Calculated properties

Cs₂CuAs (space group Cmcm, #63) was studied in MS-PBEl, where its atomic volume equals 37.2 Å³ per atom. Within r2SCAN meta-GGA, PtCu3 (space group P63/mmc) is found to have an atomic volume of 12.5 Å³ per atom. Within r2SCAN meta-GGA, Cs₂InCrI₃Cl₃ (space group Fmm2, #42) is found to have an atomic volume of 37.0 Å³ per atom. Measurements on BaHo2PdO5 (P4/mbm) find a volume of 13.84 Å³/atom (diffraction). BaHo₂PdO₅ (space group P4/mbm, #127) was studied in DFT (PBEsol), where its atomic volume equals 13.5 Å³ per atom. EuZn2Sn2 (space group P4/nmm) was studied in MACE-MPA-0 (machine-learned potential), where its atomic volume equals 24.3 Å³ per atom. Experiment gives UPS (P4/nmm) a volume of 19.34 Å³/atom (diffraction). Within PET-OMat-S (machine-learned potential), UPS (space group P4/nmm, #129) is found to have an atomic volume of 18.6 Å³ per atom. Within DFT (PBEsol), Cr₆IrRh (space group Pm-3, #200) is found to have an atomic volume of 12.0 Å³ per atom. K₂PdTe₂ (space group Cmc2₁, #36) was studied in r2SCAN+SOC, where its atomic volume equals 33.8 Å³ per atom.